Within LDA (VWN), CsHgO2Rb (space group I4mm) is found to have a calculated band gap of 1.98 eV. Within PBEsol, Mo2RuNi (space group Pmm2) is found to have a formation energy of 0.02 eV/atom. Within r2SCAN, FeInIrTi (space group F-43m) is found to have a lattice constant a of 6.179 Å, a density of 11.56 g/cm³ and a mean distance to the nearest neighbour of 2.676 Å. Within SG4, AuRhTi (space group C2/c) is found to have a density of states within about 0.2 eV of the Fermi level of 0.517 states/eV per atom. Cu2O3Sr (space group Cmmm) was studied in optB86b-vdW, where its calculated band gap equals 0.00 eV. S2Se4SnTi2 (space group C2) was studied in r²SCAN+D3(BJ), where its mean distance from the Ti site to its 6 nearest neighbours equals 2.528 Å. Mg3ZnSe4 (space group R-3m) (at 10 GPa) was studied in r2SCAN, where its mean lattice thermal conductivity at 300 K equals 4.979 W/(m K), its lattice thermal conductivity across the c axis at 300 K equals 4.870 W/(m K), its lattice thermal conductivity along the c axis at 300 K equals 5.197 W/(m K) and its mean lattice thermal conductivity at 300 K with a single isotope of each element equals 5.108 W/(m K). Within PBEsol, WZr4 (space group I4/m) (lattice fixed to that of Ti4W) is found to have a lowest optical phonon at the zone centre (negative if imaginary) of 137.4 cm⁻¹. Within PBEsol, ordered MgSe0.8Te0.2 (space group R3m) (remark: without LO-TO splitting) is found to have a highest zone-center phonon frequency of 325 cm-1. Within PBEsol, GaKSi (space group P-6m2) (remark: without LO-TO splitting) is found to have a highest zone-center phonon frequency of 372 cm-1. HfMoTaW (space group Pm) was studied in PET-OMat-S (machine-learned potential), where its lowest optical phonon at the zone centre (negative if imaginary) equals 106.9 cm⁻¹. Within HSE06, In2Zn (space group I4/mcm) is found to have a volume of 22.6 Å³/atom. Within MACE-MPA-0 (machine-learned potential), Br4Cl2Cs5Rb (space group C2/m) is found to have a volume of 46.5 Å³/atom. Hf2IrPtCu2Al2 (space group P-4m2) was studied in PBEsol, where its density of states within about 0.2 eV of the Fermi level equals 0.500 states/eV per atom. ordered Hf0.75Zr0.25N (space group P4/mmm) was studied in mBEEF, where its density of states within about 0.2 eV of the Fermi level equals 0.287 states/eV per atom. Within rev-vdW-DF2, Ag3TaSSe3 (space group R3m) (-2.25% biaxial strain in the (0001) plane) is found to have an energy relative to the unstrained cell of 2.201 meV/atom and a mean in-plane stress, positive in tension of -0.527 GPa. Within PBEsol, Al2CuIr (space group P4/mmm) is found to have a transverse speed of sound in a polycrystal of 2.901 km/s and an elastic Debye temperature of 408.8 K. Within HSE06, O6SrTa2 (space group P4/mmm) is found to have a calculated band gap of 3.55 eV. In the lab, O6SrTa2 (Pnma) shows a band gap of 4.4 eV (powder, diffuse-reflection absorption spectroscopy). Within r2SCAN, Al2CoCu (space group Imm2) is found to have a volume of 12.2 Å³/atom. Sb3SiTi2 (space group P-4m2) was studied in PBEsol, where its resistivity times mean free path, ρλ (in the basal plane) equals 17.82 10⁻¹⁶ Ω m², its resistivity times mean free path, ρλ (along c) equals 86.47 10⁻¹⁶ Ω m², its Poisson's ratio (Hill average) equals 0.213, its longitudinal speed of sound in a polycrystal equals 5.433 km/s, its transverse speed of sound in a polycrystal equals 3.280 km/s and its elastic Debye temperature equals 402.5 K. Within r2SCAN, BaMgGa (space group P4/nmm) (on the lattice of BaMgSi) is found to have a resistivity times mean free path, ρλ (along c) of 137.8 10⁻¹⁶ Ω m². NbO6SnTa (space group Cm) (under biaxial strain of -1% in the (001) plane) was studied in PBEsol, where its energy relative to the unstrained cell equals 1.825 meV/atom and its mean in-plane stress, positive in tension equals -2.012 GPa. Within r2SCAN, Hf6AuSn (space group Pm-3) is found to have a density of 13.84 g/cm³, a mean distance to the nearest neighbour of 2.799 Å, a lattice constant a of 5.500 Å and a mean distance from Hf to its 14 nearest neighbours of 3.196 Å. BaMgO2 (space group P4/nmm) was studied in r²SCAN+rVV10 (remark: doubtful), where its hole mass (harmonic mean over directions) equals 1.445 m_e.